Computed values

orthorhombic ordered Cd$_{0.25}$Zn$_{0.25}$Hg$_{0.5}$S$_{0.25}$Te$_{0.75}$ (Amm2, No. 38) ((001)-plane biaxial strain: -0.8%) was studied in DFT-HSE06, where its theoretical smallest direct gap equals 0.656 eV, its energy relative to the unstrained cell equals 0.677 meV/atom and its mean in-plane stress, positive in tension equals -0.406 GPa.
Ti2SiO6 (P-31m) was studied in DFT-HSE06, where its theoretical smallest direct gap equals 3.723 eV.
Within GW (G0W0@HSE06), SrSn4Se2S3 (Immm) is found to have a theoretical smallest direct gap of 0.539 eV.
Within HSE06+D3(BJ), HfSSe (P3m1) (at 0.5 GPa) is found to have a theoretical smallest direct gap of 1.768 eV.
BaScSiF (P4/nmm) (+1.5% biaxial strain in the (100) plane) was studied in HISS (remark: doubtful: the k-points may have missed a band edge, or a crossing of bands), where its theoretical smallest direct gap equals 1.644 eV.
Within M06-2X, monoclinic MgAg$_{2}$SiSSe$_{3}$ (Cm, No. 8) is found to have a theoretical smallest direct gap of 4.310 eV.
Within DFT-HSE06, cubic barium yttrium oxide (Fd-3m, No. 227) is found to have a theoretical smallest direct gap of 5.262 eV, a hole mass (harmonic mean over directions) of 1.338 m_e, a shear modulus (Hill average) of 36.97 GPa, a Young's modulus (Hill average) of 99.95 GPa, an elastic constant C11 of 142.7 GPa and an elastic constant C12 of 97.40 GPa. Measurements on BaY2O4 (orthorhombic, Pnma) find a Young's modulus of 108 GPa.
Within DFT-HSE06, orthorhombic Pb$_{2}$SnS$_{3}$ (Immm, No. 71) ((010)-plane biaxial strain: +1%) is found to have a theoretical smallest direct gap of 0.444 eV, an energy relative to the unstrained cell of 2.353 meV/atom and a mean in-plane stress, positive in tension of 1.412 GPa.
cubic calcium metagermanate perovskite (Pm-3m, No. 221) was studied in DFT-HSE06, where its theoretical smallest direct gap equals 3.850 eV.
Within DFT-HSE06, rhombohedral CdPbF$_{6}$ (R-3, No. 148) is found to have a theoretical smallest direct gap of 4.284 eV.
trigonal Ba$_{3}$S$_{2}$Te (P-3m1, No. 164) was studied in r2SCANh, where its theoretical smallest direct gap equals 2.636 eV.
rhombohedral strontium carbonate (R3m, No. 160) (+1.5% strain along the [0001] axis, no transverse cell relaxation) was studied in DFT-HSE06, where its theoretical smallest direct gap equals 6.398 eV, its energy relative to the unstrained cell equals 0.208 meV/atom and its uniaxial stress, positive in tension equals 0.808 GPa.
Within HSE06+D3(BJ), hexagonal AsTeBr (P6$_{3}$mc, No. 186) (in the unit cell of AsSeBr) is found to have a theoretical smallest direct gap of 1.442 eV.
tetragonal Rb$_{2}$CaCl$_{2}$I$_{2}$ (I4/mmm, No. 139) (at 3 gigapascals) was studied in DFT-HSE06, where its theoretical smallest direct gap equals 5.564 eV.
tetragonal ordered Hf$_{0.5}$Zr$_{0.5}$O$_{2}$ (I-4m2, No. 119) (at 2.5 gigapascals) was studied in DFT-HSE06, where its theoretical smallest direct gap equals 5.766 eV.
rhombohedral ordered In$_{0.75}$Ga$_{0.25}$S (R3m, No. 160) was studied in SG4, where its theoretical smallest direct gap equals 0.831 eV.
Within DFT-HSE06, hexagonal GaAl$_{2}$N$_{3}$ (P6$_{3}$mc, No. 186) (at 8 gigapascals) is found to have a theoretical smallest direct gap of 4.881 eV. Experiment gives GaAl2N3 (alloy, P63mc) a band gap of 4.87 eV (film, optical transmittance and reflectance).
CuAlTe2 (I-42d) (at 0.5 GPa) was studied in DD-r2SCANH, where its theoretical smallest direct gap equals 2.250 eV. When CuAlTe2 (I-42d) at ambient pressure is measured, the band gap is 2.06 eV (approximate).
rhombohedral magnesium cyanamide (R-3m, No. 166) (+0.75% shear deformation between [11-20] and [1-100]) was studied in GW (G0W0@r2SCAN), where its theoretical smallest direct gap equals 6.864 eV.
orthorhombic YTeBr (Pmmn, No. 59) ((001)-plane biaxial strain: +2%) was studied in evGW0@PBEsol, where its theoretical smallest direct gap equals 2.881 eV.
Within RS-DDH, N2S3O2 (C2/c) is found to have a theoretical smallest direct gap of 3.187 eV.
Within DFT-HSE06, orthorhombic Hg$_{2}$ZnSeTe$_{2}$ (Imm2, No. 44) is found to have a theoretical smallest direct gap of 0.357 eV and a hole mass (harmonic mean over directions) of 0.081 m_e.
sphalerite-type cadmium telluride (+2% uniaxial deformation along [001]) was studied in DFT-HSE06, where its theoretical smallest direct gap equals 1.468 eV. In the lab, unstrained CdTe (F-43m) shows a band gap of 1.56 eV (0 K).
Within SCAN0, monoclinic Pb$_{2}$Ti$_{3}$O$_{8}$ (C2/m, No. 12) ((010)-plane biaxial strain: +0.5%) is found to have a theoretical smallest direct gap of 4.138 eV.